Computed values

Calculations on a (100)-oriented TiO2-II surface (#60) (slab thickness = 4.5 Å) with GGA-PBEsol yield a calculated band gap of 3.11 eV. In experiments on TiO2 (Pbcn), the band gap is 3.18 eV (powder, nanostructure, valence-loss EELS and UV-VIS diffuse reflectance).

Calculations on a (101)-oriented RhPb2 surface (#140) (slab thickness = 11.2 Å) with GGA-PBE yield a near-Fermi-level density of states (DOS, window half-width ≈ 0.2 eV) of 0.672 states/eV per atom.

With GGA-PBEsol, we obtain for a (110)-oriented ordered Sn0.25Si0.75 surface (#12) (3.9 Å thick hydrogen-passivated film) a calculated direct gap Eg,dir of 3.345 eV.

Calculations on BiTaS2Se2 (#8) with DFT-LDA (remark: doubtful: it includes the strain energy of another functional's geometry) yield a ΔHf of -0.54 eV per atom.

With HSE06@PBE, we obtain for Ca2HgSn (I4/mmm) a calculated band gap of 0.28 eV.

With PBE+D3(BJ), we obtain for Cd2SbPS6 (#8) a ΔHf of -0.37 eV per atom.

Calculations on a (0001)-oriented β-Ge3N4 surface (slab thickness = 4.7 Å) with GGA-PBE yield a specific surface energy of 2.00 J/m2.

With MACE-MPA-0+D3(BJ) (machine-learned potential), we obtain for Be3ZnSTe3 (R3m) a ΔHf of -0.44 eV per atom.

With DFT-LDA, we obtain for a (001)-oriented rock salt TiC surface (#225) (slab thickness = 6.4 Å) a work function φ of 4.80 eV. Experimentally, it has a work function of 3.8 eV ((001) face, experiment quoted from Oshima et al.).

Calculations on TiAu2 (#139) with WC yield a total magnetic moment per atom of 0.10 μB/atom.

With GGA-PBE, we obtain for Br at the Se position (next to 1 Hf and 2 Nb) in a sheet of HfNbSe4 (with 6.25% bromine) (remark: doubtful: the cells may differ in a second way, such as a distortion that only some of them made, so their differences needn't come from the stated change) a thickness d from the bottommost to the topmost atom of 3.387 angstrom, an average bond length at the dopant site (3 nearest neighbors) of 2.861 angstrom and a per-atom area change ΔA/A0 of 0.560 %.

Calculations on a (010)-oriented MgV2O6 surface (#12) (slab thickness = 5.2 Å) with HSEsol yield a calculated direct gap Eg,dir of 4.118 eV.

Calculations on the (101) surface of TiV4Si3 (I4/mcm) (6.3 Å film) with GGA-PBE yield a near-Fermi-level density of states (DOS, window half-width ≈ 0.2 eV) of 1.029 states/eV per atom.

Calculations on the (11-20) surface of Mg4TeSe3 (R3m) (10.8 Å film) with GGA-PBEsol yield a calculated band gap of 2.16 eV.

With GGA-PBE, we obtain for a (001)-oriented Mo surface (#229) (slab thickness = 11.0 Å) a work function φ of 3.91 eV. Experiment gives it a work function of 4.5 eV (single crystal, (001) face, thermionic emission).

With GGA-PBEsol, we obtain for Sn at the Sb position (site 1 of 2) in GaAl4As3Sb2 (#8) (1 in every 6 substituted) (remark: doubtful: the moment doesn't fit the electron count, so bands are partly filled on this k-mesh) a net spin magnetic moment per cell of 0.514 Bohr magnetons and a largest single-site spin moment (m_max) of 0.065 Bohr magnetons.

Calculations on a neutral O vacancy in corundum-type In2O3 (40 atoms/cell) with PW91 yield a calculated largest Eg near the Fermi energy of 1.135 eV and a calculated highest occupied to lowest unoccupied eigenvalue gap of 1.135 eV. In experiments on undoped In2O3 (corundum type, R-3c), the band gap is 3.0 eV (approximate).

Calculations on Na3Ta2NbO9 (#164) with TPSS (remark: doubtful: it includes the strain energy of another functional's geometry) yield an energy of mixing ΔE_mix (reference states: NaTaO3 and NaNbO3, both in space group Pm-3m) of 0.437 meV per atom.

Calculations on neutral antisite Al on the W sublattice (next to 8 Al and 4 Au) in W2AuAl5 (#123) (32-atom simulation cell, with respect to the elemental phases) with PET-OMAD-S (machine-learned potential) yield a defect formation enthalpy ΔHf of -0.42 eV.

Calculations on a (001)-oriented orthorhombic PdSi surface (slab thickness = 9.1 Å) with GGA-PBEsol yield a specific surface energy of 1.80 J/m2.

With PW91, we obtain for a (110)-oriented CoAgCu surface (#107) (slab thickness = 7.4 Å) a work function φ of 4.26 eV.

With DFT-LDA, we obtain for a neutral Cd vacancy in CdHgSSe (#156) (36-atom simulation cell, with respect to the elemental phases) a defect formation enthalpy ΔHf of 2.95 eV.

With GGA-PBE, we obtain for a neutral Ni vacancy in a sheet of NiGa2S4 (28 atoms/cell) a calculated highest occupied to lowest unoccupied eigenvalue gap of 0.000 eV.

Calculations on neutral antisite Al on the vanadium sublattice in AlVSe4 (#82) (30-atom simulation cell, +1.2% equibiaxial strain parallel to (001)) with GGA-PBE (remark: doubtful: the moment doesn't fit the electron count, so bands are partly filled on this k-mesh) yield a net spin magnetic moment per cell of 1.678 Bohr magnetons and a largest single-site spin moment (m_max) of 0.227 Bohr magnetons.

With HSE06@PBE, we obtain for Na4TaNb3O12 (#229) a calculated band gap of 3.71 eV.

With EAM (force field), we obtain for a (0001)-oriented hcp Cu surface (#194) (slab thickness = 10.6 Å) a specific surface energy of 1.85 J/m2. When Cu (Fm-3m) is measured, the mean surface energy is 1.75 J/m² (in ultra high vacuum or helium).

With GGA-PBEsol, we obtain for AgCrSeTe (#160) a volume per atom of 26.2 Å³/atom.

With GGA-PBE, we obtain for a neutral Sr vacancy in SrTiO3 (#38) (30 atoms/cell) a mean outward relaxation of the nearest neighbours around the defect of 0.070 angstrom and a greatest distance moved by any host atom of 0.097 angstrom.

Calculations on a (11-20)-oriented In2GaN2As surface (#156) (slab thickness = 5.4 Å) with PET-MAD-S 1.6 (machine-learned potential) yield a specific surface energy of 0.58 J/m2.

With HSE06 hybrid DFT, we obtain for a (11-20)-oriented NaCuCl2 surface (#156) (slab thickness = 6.1 Å) a calculated band gap of 3.85 eV.

Calculations on Fe at the Si position (site 1 of 2) in HfSiO4 (#4) (1 in every 4 substituted) with GGA-PBE yield a net spin magnetic moment per cell of 4 Bohr magnetons and a largest single-site spin moment (m_max) of 3.095 Bohr magnetons.

With PW91, we obtain for a (110) film of AlN (about 11 Å thick) a calculated band gap of 2.63 eV.